Compound & Symmetry & Method & Formation energy from the elements [eV/atom] & experiment \\
\hline
C3HS2Cl3 & P-1 & r²SCAN+D4 & -0.07 & - \\
(PH4)(HS) & P4/nmm & r²SCAN+rVV10 & -0.02 & - \\
TiCrO3 & R32 & r²SCAN+rVV10 & -2.83 & - \\
anti-Ruddlesden-Popper Sr4Sb2O & I4/mmm & r²SCAN & -1.82 & - \\
InRu2Er & Fm-3m & r²SCAN & -0.23 & - \\
ScLiBr3 & P-6c2 & HSEsol & -1.68 & - \\
ThLi2O3 & Immm & r²SCAN & -2.89 & - \\
UN2 & I4_1/acd & r²SCAN & -1.56 & - \\
ZnOHF & Pnma & r²SCAN+rVV10 & -1.82 & - \\
Sc3Zr3FeSb2 & P-62m & GGA-PBEsol & -0.58 & - \\
LiBiS2 & R-3m & r²SCAN+rVV10 & -0.87 & - \\
Mg3Tm & R-3m & GGA-PBE & -0.03 & - \\
Cs2O & Pnma & GGA-PBE & -0.91 & Cs2O (R-3m): formation enthalpy -345.9 kJ/mol (298 K, thermochemical tables) \\
CoF2 & P-3m1 & r²SCAN+rVV10 & -2.17 & CoF2 (P42/mnm): formation enthalpy -692 kJ/mol (single crystal, 298 K) \\
Cr2FeLiO8 & P-4 & PBE0 & -1.59 & - \\
BaZn2Sn2 & P4/nmm & GGA-PBE & -0.42 & - \\
VZrSi & P4/nmm & GGA-PBE & -0.76 & - \\
CuF2 & Pbca & r²SCAN+D4 & -1.82 & CuF2 (P21/c): formation enthalpy -542.7 kJ/mol, or -1.875 eV/atom (298 K) \\
In3Sr5 & I4/mcm & r²SCAN+rVV10 & -0.45 & - \\
Pb13Tl2Pd2 & I4/m & r²SCAN & -0.04 & - \\
Ir7Sc4Ge6 & Im-3m & r²SCAN & -0.93 & - \\
Mo2FeCdO8 & I-4 & r²SCAN+U & -1.81 & - \\
Hg2BaP2 & I4_1/amd & r²SCAN & -0.57 & - \\
MnPbBa2O6 & Fm-3m & GGA-PBE & -1.89 & - \\
AlMg2LiF8 & Cmm2 & r²SCAN & -3.74 & - \\
Cd2BiNaSe4 & P-3m1 & r²SCAN & -0.77 & - \\
Mo3Fe3Li2O8 & C2/m & r²SCAN+U & -1.63 & - \\
TaBiS3 & Pma2 & r²SCAN+rVV10 & -0.84 & - \\
TaMgLiO4 & Imma & r²SCAN & -2.88 & - \\
V2N & Pnnm & r²SCAN & -1.08 & V2N (P-31m): formation enthalpy -264.5 kJ/mol (298 K) \\
La(OH)3·5H2O & Cm & r²SCAN+rVV10 & -1.38 & - \\
MnNiLi2O4 & P1 & GGA-PBE & -1.62 & - \\